DFT results

With GW (G0W0@r²SCAN), we obtain for Tl2CdSnSe4 (I-42m) (start: r²SCAN) a computed band gap of 1.5 eV. Experiment gives it a band gap of 1.39 eV (optical).
With r²SCAN+rVV10, we obtain for trigonal ScHfBe₄C₄ (scandium hafnium beryllium carbide) (P-3m1) a bulk modulus of 204 GPa.
With a learned potential, on a structure that the potential relaxed and DFT didn't, we obtain for RbAgF4 (C2/m) a volume by a learned potential, on a structure that it relaxed and DFT didn't of 18.47 Å³ per atom, a formation energy by a learned potential, on a structure that it relaxed and DFT didn't of -1.727 eV per atom and an energy above rivals by a learned potential, on a structure that it relaxed and DFT didn't of 25 meV per atom.
Calculations on monoclinic Lu$_{2}$TaO$_{4}$(AsO$_{4}$) (P2/c) with HSE06 yield a computed band gap of 5.8 eV.
Calculations on cubic LiI (F-43m) with HSE06 yield a computed band gap of 5.1 eV. In the lab, LiI (Fm-3m) shows a band gap of 5.9 eV.
With r2SCAN, we obtain for enargite-type Cu$_{3}$PS$_{4}$ an electronic permittivity by r2SCAN of 8.70.
With r2SCAN, we obtain for Nowotny–Juza LiCdP a shear modulus of 40 GPa and a Young's modulus of 98 GPa.
With vdW-DF-cx, we obtain for Sn2SeS (P21/m) a net moment of 0.0 μB per atom.
Calculations on rhombohedral HfAuAl (R3m) with r2SCAN yield an energy of formation of -0.6 eV per atom.
With HSE06, we obtain for YInBr4 (I41/a) a computed least direct gap of 3.87 eV.
Calculations on Fe4H (I-42m) (double counting: fixed, kelvin: 600) with PBEsol+DMFT at 600 K with a fixed double counting yield a magnetic ions' share of the states at the poorer edge of the gap by DMFT, taken as 0 if there is no gap or a wide band sets it of 0.0 %.
With DD-r²SCANH with spin-orbit coupling, we obtain for triclinic BaS$_{2}$O$_{7}$ (P-1) a computed band gap of 10.6 eV.
With r2SCAN, we obtain for rhombohedral TlBiF$_{6}$ (R-3m) a computed band gap of 2.5 eV.
Calculations on cubic K$_{2}$BiIO$_{6}$ (Fm-3m) with PBE yield an energy of formation of -1.0 eV per atom.
Calculations on monoclinic K$_{4}$AuInSn$_{3}$ (Cc) with PBE yield a volume of 37 Å³ per atom.
Calculations on cubic Fe$_{3}$Ir (Fm-3m) with r2SCAN yield a largest atomic moment of 3.08 μB, a magnetisation of 2.19 T, a size of the spin polarisation at Fermi level of 19 % and a lead of parallel spins over the best other order of 133 meV per magnetic atom.
With PBE, we obtain for trigonal Li$_{13}$Sn$_{2}$ (P-3m1) a density of 1.95 g/cm³, a cohesive energy of 2.05 eV/atom and a states at Fermi level of 0.28 per eV per atom.
Calculations on Cs2Zn3S4 (C2/c) with HSE06 yield an energy of formation of -1.1 eV per atom.
Calculations on orthorhombic Y$_{3}$AsTe$_{2}$Cl$_{2}$ (Immm) with r²SCAN+rVV10 yield a density of 4.52 g/cm³ and a cohesive energy of 4.97 eV/atom.
With PBE, we obtain for hexagonal Ag$_{2}$Te (P6$_{3}$/mmc) a computed band gap of 2.5 eV. Experimentally, Ag2Te (α, monoclinic, P21/c) has a band gap of 0.1 eV.
With r2SCAN, we obtain for Na2BeB2O5 (C2/c) a computed band gap of 5.6 eV.
Calculations on tetragonal TlFeCl$_{4}$ (I4$_{1}$/a) with PBE yield an energy of formation of -1.0 eV per atom.
Calculations on rhombohedral BaThAt$_{6}$ (R3) with r2SCAN yield an energy of formation of -1.4 eV per atom.
Calculations on orthorhombic BaCrPa$_{2}$CN$_{4}$ (Immm) with r2SCAN yield an energy of formation of -1.2 eV per atom.